Computed values

PBEsol run on AlBN2 (space group P3m1), +2.4% uniaxial strain along [0001] (remark: without LO-TO splitting) finished: ω_max(Γ) = 973 cm-1
PBEsol run on 4H-SiC, external pressure of 9 GPa (remark: without LO-TO splitting) finished: ω_max(Γ) = 948 cm-1 [observed: SiC (3-layer polytype, F-43m) at ambient pressure: highest zone-centre phonon = 795 cm⁻¹ (Raman)]
SevenNet-0 (machine-learned potential) run on GaVO₄ (space group P-42₁m) (remark: without LO-TO splitting) finished: ω_max(Γ) = 876 cm-1
MACE-MPA-0 (machine-learned potential) run on AlPO₄ (space group I-4), (001) biaxial strain, ε = -2.25% (remark: without LO-TO splitting) finished: ω_max(Γ) = 1073 cm-1
SevenNet-0 (machine-learned potential) run on Ag₄PdNiSn₂ (space group Pm) (remark: without LO-TO splitting) finished: ω_max(Γ) = 166 cm-1
LDA run on Mg₃ZnO₄ (space group Pm-3m), external pressure of 10 GPa (remark: without LO-TO splitting) finished: ω_max(Γ) = 571 cm-1
Stillinger-Weber (force field) run on wurtzite CdSe (space group P6₃mc), ε = +1% along [0001], all other strain components zero (remark: without LO-TO splitting) finished: ω_max(Γ) = 258 cm-1
MACE-MPA-0 (machine-learned potential) run on GeSi₉ (space group R3m) (remark: without LO-TO splitting) finished: ω_max(Γ) = 418 cm-1
PBE run on LuNaSSe (space group I4₁md), uniaxially strained by +1.5% along [110] (remark: without LO-TO splitting) finished: ω_max(Γ) = 254 cm-1
PET-OMAD-S (machine-learned potential) run on Al2AsSb (space group P4/mmm), at 2 GPa (remark: without LO-TO splitting) finished: ω_max(Γ) = 283 cm-1
PET-OMat-S (machine-learned potential) run on cubic SrF2 (space group Fm-3m) (remark: without LO-TO splitting) finished: ω_max(Γ) = 271 cm-1 [observed: highest zone-centre phonon = 383 cm⁻¹ (fluorite, 300 K)]
PET-MAD-S 1.6 (machine-learned potential) run on Ge₃Si₂C₇ (space group Cm) (remark: without LO-TO splitting) finished: ω_max(Γ) = 1134 cm-1
PBEsol run on orthorhombic LiMgN, -4.5% biaxial strain in (100), no Poisson relaxation (remark: without LO-TO splitting) finished: ω_max(Γ) = 682 cm-1
MACE-MPA-0 (machine-learned potential) run on Ag₃Mo (space group Fm-3m) (remark: not the ground state; without LO-TO splitting) finished: ω_max(Γ) = 153 cm-1
PET-OMat-S (machine-learned potential) run on CoAg (space group Cmmm) (remark: without LO-TO splitting) finished: ω_max(Γ) = 213 cm-1
PET-MAD-S 1.6 (machine-learned potential) run on TiNbRu₂ (space group P4/mmm) (remark: without LO-TO splitting) finished: ω_max(Γ) = 244 cm-1